First-principles data

MACE-MPA-0 (machine-learned potential) gives monoclinic Ag<sub>2</sub>AlGaGeO<sub>6</sub> in C2, #5 a lowest optical phonon frequency at Γ (imaginary shown as negative) of 75.40 cm-1. PBEsol predicts that orthorhombic Lu<sub>2</sub>Co<sub>3</sub>NiSi<sub>4</sub> in C222, #21 has a DOS near E<sub>F</sub> (about ±0.4 eV) of 0.628 states/eV per atom. AM05 gives rhombohedral CsBr<sub>3</sub> in R-3m, #166 a calculated band gap of 2.21 eV. PBEsol+DMFT predicts that trigonal TiMoTaO<sub>6</sub> in P-31c, #163 has a largest long-lived d-shell local moment in the paramagnetic state of 2.761 μ_B and a largest instantaneous d-shell magnetic moment of 2.937 μ_B. r2SCAN+D3(BJ) predicts that monoclinic VReSe<sub>3</sub>Te in Pm, #6 (under biaxial strain of -3% in the (001) plane, other dimensions fixed) has a nearest-neighbor distance averaged over all atoms of 2.491 Å, a minimum first-shell coordination distance d<sub>min</sub> of Se of 2.417 Å and a d<sub>max</sub> from Se to its first coordination shell of 2.577 Å. PBEsol predicts that hexagonal Co<sub>6</sub>BGa<sub>2</sub> in P-62m, #189 has a DOS near E<sub>F</sub> (about ±0.2 eV) of 1.298 states/eV per atom, a spin polarization ratio near the Fermi energy of -58.70 % and a highest spin moment of any atom of 1.099 μ_B. HSE06 gives orthorhombic Ru<sub>4</sub>Co<sub>2</sub>PdNi in Amm2, #38 (same cell size and shape as Fe<sub>4</sub>Co<sub>2</sub>PdNi) a calculated band gap of 0.00 eV. HSE06 gives NiIr2Si2 in P-3m1 a DOS near E<sub>F</sub> (about ±0.2 eV) of 0.422 states/eV per atom. rev-vdW-DF2 predicts that triclinic PdS<sub>2</sub>Br<sub>6</sub> in P-1, #2 has a cell volume per atom of 28.3 Å^3/atom. MACE-MPA-0 (machine-learned potential) predicts that monoclinic Zr<sub>2</sub>HfPdSi<sub>4</sub> in Pm, #6 (+2.4% uniaxial deformation along [100]) has a cell volume per atom of 17.1 Å^3/atom. LDA predicts that monoclinic C<sub>6</sub>Cl<sub>4</sub>S<sub>4</sub> in P2<sub>1</sub>/c, #14 has a calculated band gap of 1.06 eV. SCAN predicts that triclinic Na<sub>2</sub>Sb<sub>2</sub>TeSe<sub>3</sub> in P1, #1 has a CBM effective mass of 0.23 m_0. r2SCAN+rVV10 gives CoLa<sub>2</sub>PbSrTe<sub>2</sub>O<sub>12</sub> in R3, no. 146 a net spin moment of 0.16 μ_B/atom. HSE06 predicts that monoclinic AlAu<sub>3</sub>O<sub>6</sub> in C2/m, #12 (+1% uniaxial deformation along [010]) has a unit-cell parameter b of 6.161 Å, a c lattice constant of 4.402 Å, a crystal density of 9.662 g/cm³, a nearest-neighbor distance averaged over all atoms of 1.932 Å, a minimum first-shell coordination distance d<sub>min</sub> of Al of 1.899 Å and a d<sub>max</sub> from Al to its first coordination shell of 1.949 Å. PBEsol predicts that trigonal SrZrSO<sub>6</sub> in P312, #149 has a calculated band gap of 2.34 eV. Measurements on CuCNS (rhombohedral beta-CuCNS, R3m) find a smallest direct gap of 3.84 eV (film, UV-vis absorption). PBEsol predicts that hexagonal CuCNS in P6<sub>3</sub>mc, #186 (+2.25% shear, axes [0001] and [11-20]) has a calculated direct gap E<sub>g</sub>,dir of 2.297 eV. SCAN predicts that tetragonal YScS in P4/nmm, #129 has a DOS near E<sub>F</sub> (about ±0.2 eV) of 0.679 states/eV per atom. r²SCAN predicts that CsRbBa2P2 in P-4m2 has a bulk modulus K of 23 GPa. SevenNet-0 (machine-learned potential) predicts that trigonal Zn<sub>2</sub>Cd<sub>6</sub>S<sub>7</sub>Se in P3m1, #156 has an E<sub>form</sub> of -0.65 eV/atom. PBEsol gives TiVWCo9 in R3m (-1.2% biaxial strain in the (11-20) plane) a cell volume per atom of 10.7 Å^3/atom. PBEsol gives orthorhombic FeBi<sub>2</sub>O<sub>6</sub> in Pnnm, #58 (at a pressure of 10 GPa) a cell volume per atom of 12.7 Å^3/atom. HSE06+D3(BJ) predicts that trigonal NbVBr<sub>6</sub> in P-31m, #162 (same cell size and shape as NbVI<sub>6</sub>) has a highest spin moment of any atom of 2.596 μ_B. HSE06+D3 predicts that C14H4Br10 in P-1 has a d<sub>max</sub> from H to its first coordination shell of 1.091 Å. M06-2X gives triclinic C<sub>52</sub>H<sub>46</sub>O<sub>4</sub> in P-1, #2 (at a pressure of 3 GPa) a calculated direct gap E<sub>g</sub>,dir of 4.912 eV.